## beta-elemental tin in I4₁/amd
optB86b-vdW results
resistivity times mean free path, ρλ (in the basal plane): 8.024 10⁻¹⁶ Ω m²
resistivity times mean free path, ρλ (along c): 9.441 10⁻¹⁶ Ω m²

## EuSeSnTe in R3̄m
DFT-PBEsol results
bulk modulus: 46 GPa

## AlO₆Sc₃ in P3̄m1
SevenNet-l3i5 (machine-learned potential) results
elastic constant C44: 67.32 GPa
Poisson's ratio (Hill average): 0.391
longitudinal speed of sound in a polycrystal: 7.598 km/s
transverse speed of sound in a polycrystal: 3.220 km/s
elastic Debye temperature: 474.1 K

## Ba₂O₆RuZn in Fm3̄m, -1% uniaxial strain along [111]
DFT-HSE06 results
remark: not the ground state
net moment: 0.20 μB per atom

## CdMg₃O₄ in P4̄m2
MACE-MPA-0 (machine-learned potential) results
energy of formation: -2.33 eV per atom

## PtRu₂ in Immm
DFT-PBEsol results
remark: without LO-TO splitting
top optical phonon: 213 cm⁻¹

## BaGa₂Si₂Sr in P4mm
r2SCAN+SOC results
energy of formation: -0.30 eV per atom

## corundum-type manganic oxide
BLYP results
density of states within about 0.2 eV of the Fermi level: 0.739 states/eV per atom
spin polarisation near the Fermi level: 2.05 %
largest spin moment on one atom: 3.167 μB
observed: Mn2O3 (Pbca): ordered moment = 3.1 μB (for Mn, 2 K, neutron powder diffraction)

## CdSe₆Sn₅ in C2/m, on the lattice of Sn5GeSe6
DFT-HSE06 results
calculated smallest direct gap: 0.345 eV

## CaO₄Sr in C2
WC results
hole mass (harmonic mean over directions): 1.525 m_e

## AlMo₂Nb in Ama2, on the lattice of WMo2Al
rev-vdW-DF2 results
density of states within about 0.2 eV of the Fermi level: 0.679 states/eV per atom

## Pt₂RhZn in Cmmm, -1.5% biaxial strain in the (001) plane
DFT (LDA) results
volume: 13.6 Å³ per atom

## F₆FeSr in R3̄
DFT-PBEsol results
remark: doubtful: it relaxed to a cell whose proportions differ from the given one's by over 8%
energy of formation: -2.68 eV per atom

## HfSeTe in C2/m
r2SCAN+rVV10 results
energy of formation: -1.26 eV per atom

## BaCaSbF in P4/nmm, on the lattice of BaCaAsF
DFT-HSE06 results
calculated smallest direct gap: 1.709 eV

## Cl₂HgSb₂Se₂ in C2/m
rSCAN results
remark: doubtful: it includes the strain energy of another functional's geometry
energy of formation: -0.50 eV per atom

## Ca3Ir2Au in P4/mmm
DFT-HSE06 results
volume: 20.8 Å³ per atom

## RbInO2 in R-3m
DFT-r2SCAN results
energy of formation: -1.74 eV per atom

## ZnZr₅ in P6̄2m
PET-MAD-S 1.6 (machine-learned potential) results
bulk modulus: 83 GPa

## Ag₃GaMg₄ in P4/mmm
DFT-HSE06 results
energy of formation: -0.20 eV per atom

## NiPd₂Sn in Fm3̄m
SevenNet-0 (machine-learned potential) results
energy of formation: -0.33 eV per atom

## Mo₅Ta in Cmmm
DFT-r2SCAN results
electron-phonon coupling constant λ: 0.298
electrons' mean free path at 300 K: 15.26 nm

## gallium(III) phosphate in C222₁
GAM results
static permittivity: 5.1
observed: GaPO4 (low-temperature form, point group 32, P3121): static permittivity = 6.1 (single crystal, along a, 298 K, unclamped, at 1 kHz)

## Cd₃Cu in Pmm2
DFT-PBEsol results
volume: 17.9 Å³ per atom

## MoS₆W in P4cc
TM results
hole mass (harmonic mean over directions): 5.382 m_e

## AgAlNi₂O₄ in I4̄2m, +2.4% biaxial strain in the (110) plane
DFT-r2SCAN results
lowest optical phonon at the zone centre (negative if imaginary): 60.82 cm⁻¹

## AlTi₂W in P4₂/mmc, on the lattice of WMo2Al
DFT (LDA) results
density of states within about 0.2 eV of the Fermi level: 1.405 states/eV per atom

## Ba₅PSb₃ in Cmc2₁
PET-OMAD-S (machine-learned potential) results
energy of formation: -1.02 eV per atom

## AgCoInPd in Pmmm
MACE-MPA-0 (machine-learned potential) results
bulk modulus: 116 GPa

## La₆N₂O₂S₃Se in Cm
DFT-r2SCAN results
highest zone-centre vibration of the computed cell: 529.7 cm⁻¹
energy of mixing from La3NOS2 and La3NOSe2 in the C2/m structure: 8.766 meV/atom

## Rb₄SSe in R3̄m
DFT-PBEsol results
mean electron mass: 0.32 electron masses

## In4NAs3 in P3m1, at 1.5 GPa
AM05 results
density of states within about 0.2 eV of the Fermi level: 0.095 states/eV per atom